Calculated properties

We ran PET-OMat-S+D3(BJ) (machine-learned potential) on ordered In₀.₇₅Ga₀.₂₅Se₀.₇₅S₀.₂₅ in P3m1 and found that its average volume per atom is 27.4 Å³/atom. When CoAgZn₂ in P4/mmm is calculated with DFT (PBE), the Fermi-surface average of vF is 4.753 10⁵ m/s. When ordered Hf₀.₅Ti₀.₅N in P4/mmm is calculated with SevenNet-0 (machine-learned potential), the ΔEf is -1.79 eV atom⁻¹. When Si₃GeN₄SeO in P1 is calculated with revTPSS (remark: doubtful), the average electron effective mass is 0.69 m0. When cubic SrZrO₃ in Pm3̄m is calculated with HSEsol, the computed electronic band gap is 4.82 eV. When cubic perovskite AgNbO₃ is calculated with PBEsol+SOC, the computed minimum vertical band gap is 1.393 eV. As measured, AgNbO3 (Pbcm) has an optical gap of 2.8 eV (roughly, at an unstated temperature, by optical absorption, on a polycrystal). When Ga2Al2PSb3 in Pm (+2.25% biaxial strain in the (001) plane) is calculated with r2SCAN meta-GGA, the average volume per atom is 27.7 Å³/atom. We ran rigid-ion Morse (force field) on ZnSnO₃ in C2/m (+0.8% biaxial strain in the (100) plane) and found that its average volume per atom is 12.2 Å³/atom.